DFT results

In the lab, Ca3SiO5 (R3m) shows a volume of 13.10 Å³/atom (diffraction). rhombohedral Ca3SiO5 [R3m] was studied in rigid-ion Morse (force field), where its volume equals 14.0 Å³ per atom. Within r²SCAN, BaCaNi [P21/m] (uniaxially strained by -2% along [100]) is found to have a volume of 35.1 Å³ per atom. ordered Rb0.5Na2.5P [P3m1] was studied in r²SCAN, where its volume equals 27.0 Å³ per atom. Ti2WNi [P4/mmm] was studied in GGA-PBEsol, where its volume equals 14.4 Å³ per atom. Within GGA-PBEsol, Co3CuAl2 [P4mm] is found to have a volume of 11.4 Å³ per atom. Within MACE-MPA-0 (machine-learned potential), BaCu2O3 [Cmmm] is found to have a volume of 15.5 Å³ per atom. Within vdW-DF2, HfVGe [P4/nmm] is found to have a volume of 17.5 Å³ per atom. Within rSCAN, Ta4WC2N3 [P3m1] is found to have a volume of 10.8 Å³ per atom. CdAgCu [I4mm] was studied in HSE, where its volume equals 16.7 Å³ per atom. Pd2In3 [P-3m1] (-1.2% uniaxial strain along [0001]) was studied in TM, where its volume equals 19.6 Å³ per atom. In experiments on unstrained TaC (Fm-3m), the volume is 11.04 Å³/atom (diffraction). Within GGA-PBEsol, B1 TaC (ε_biax = -1% in the (110) plane) is found to have a volume of 10.8 Å³ per atom. Within r²SCAN, RuRh3Ga4 [P4/mmm] is found to have a volume of 13.5 Å³ per atom.